Formula & Symmetry & Case & experiment & Method & Remark & Result \\
\hline
KAlH$_2$ & Cmcm, No. 63 & - & - & DFT (r2SCAN) & - & E$_{form}$ -0.25 eV per atom \\
ScSnTe & P4/nmm, No. 129 & - & - & DFT-LDA & - & elastic stiffness c33 125.5 GPa; elastic stiffness c44 30.72 GPa; Poisson's ratio (Voigt–Reuss–Hill average) 0.253; longitudinal wave speed c$_L$ in a polycrystal 4.353 km s⁻¹; v$_t$ (polycrystal) 2.504 km s⁻¹; Debye temperature from elastic constants 288.8 K \\
Mg$_3$VRh$_4$ & P4/mmm, No. 123 & - & - & r²SCAN+rVV10 & - & E$_{form}$ -0.53 eV per atom \\
Cd3AlGa2Sb3Te3 & Cm & - & - & hybrid DFT (HSE06) & - & mixing energy relative to CdAlSbTe and CdGaSbTe in the R3m structure 0.681 meV per atom; harmonic average of the effective mass of holes over crystal directions 0.136 m_0 \\
LaInSi$_2$ & P-3m1, No. 164 & -4.5% biaxial strain parallel to (11-20), zero out-of-plane strain & - & PET-OMAD-S (machine-learned potential) & without LO-TO splitting & highest Γ-point phonon frequency 370 cm^-1 \\
WMo$_2$STe$_3$Se$_2$ & Cm, No. 8 & biaxial ε$_∥$ = -1.5%, (001) plane & - & RS-DDH & - & computed band gap E$_g$ 1.45 eV \\
L12 PtCo$_3$ & - & - & - & DFT-LDA & without LO-TO splitting & highest Γ-point phonon frequency 236 cm^-1 \\
MgLaNi$_2$P$_2$ & P-3m1, No. 164 & - & - & DFT (PBEsol) & - & mean atomic volume 15.6 Å³ per atom \\
NbIrCuPt & Pmmm, No. 47 & - & - & PBEsol+SOC & - & N(E) within ~0.2 eV of E$_F$ 0.915 states/eV per atom; mean carrier speed at the Fermi energy 3.044 10⁵ m/s \\
CaGe$_4$O$_9$ & C2, No. 5 & biaxial ε$_∥$ = +1%, (010) plane & - & rigid-ion Morse (force field) & - & strain energy 1.815 meV per atom; direction-averaged in-plane stress σ$_{ip}$ (positive for tension) 2.276 GPa \\
Nb$_2$Rh$_2$BiSb & P-4m2, No. 115 & - & - & HISS & - & magnetic moment per atom 0.33 μ_B/atom \\
Sn3Ge3Si4 & R3m & - & - & DFT (r2SCAN) & - & N(E) within ~0.2 eV of E$_F$ 0.030 states/eV per atom \\
Ga$_4$AsPSb$_2$ & I-4, No. 82 & +1% uniaxial strain parallel to [100] & - & B3LYP & - & lowest zone-center optical phonon frequency (negative if imaginary) 75.15 cm^-1 \\
Ag$_2$CuSbSe$_4$ & I-42m, No. 121 & - & - & vdW-DF2 & - & N(E) within ~0.4 eV of E$_F$ 0.672 states/eV per atom \\
LaTlO3 & P63/mmc & - & - & DFT (r2SCAN) & - & computed band gap E$_g$ 1.56 eV \\
Ta$_3$Pd$_2$Zn & P4mm, No. 99 & cell parameters taken from Zr$_3$Pd$_2$Zn & - & DFT (r2SCAN) & - & N(E) within ~0.2 eV of E$_F$ 0.684 states/eV per atom; direction-averaged ω$_p$ 3.534 eV; Drude ħω_p (ab-plane component) 4.125 eV; intraband plasma frequency ω$_p$ (E ∥ c) 1.855 eV; directionally averaged resistivity–mean free path product 16.61 10⁻¹⁶ Ω m²; ρλ perpendicular to the c-axis 12.30 10⁻¹⁶ Ω m² \\
Zr4S5Se3 & Pm & - & - & r²SCAN0 & - & computed direct gap E$_g$,dir 2.249 eV \\
ordered InP$_{0.5}$Sb$_{0.5}$ & I-42d, No. 122 & - & - & DFT (PBEsol) & - & B$_0$ 53 GPa \\
ordered Ga$_{0.5}$Al$_{0.5}$N & I-42d, No. 122 & biaxial ε$_∥$ = +2.4%, (100) plane & - & MS-B86bl & - & strain energy 10.14 meV per atom; direction-averaged in-plane stress σ$_{ip}$ (positive for tension) 5.813 GPa \\
InGaAl3Sb5 & Imm2 & - & - & rVV10 & - & harmonic average of the effective mass of holes over crystal directions 0.091 m_0 \\
B2 ScAl & Pm-3m & - & - & PET-OMAD-S (machine-learned potential) & - & mean atomic volume 18.7 Å³ per atom \\
scheelite-type BaWO$_4$ & I4$_1$/a, No. 88 & - & bulk modulus 57 GPa (scheelite, powder x-ray diffraction under pressure) & PET-OMAD-S (machine-learned potential) & - & B$_0$ 60 GPa \\
PbP$_2$Te$_4$ & R-3m, No. 166 & - & - & rVV10 & without LO-TO splitting & highest Γ-point phonon frequency 242 cm^-1 \\
CaIrGaSi & R3m, No. 160 & - & - & DFT (r2SCAN) & - & E$_{form}$ -0.69 eV per atom \\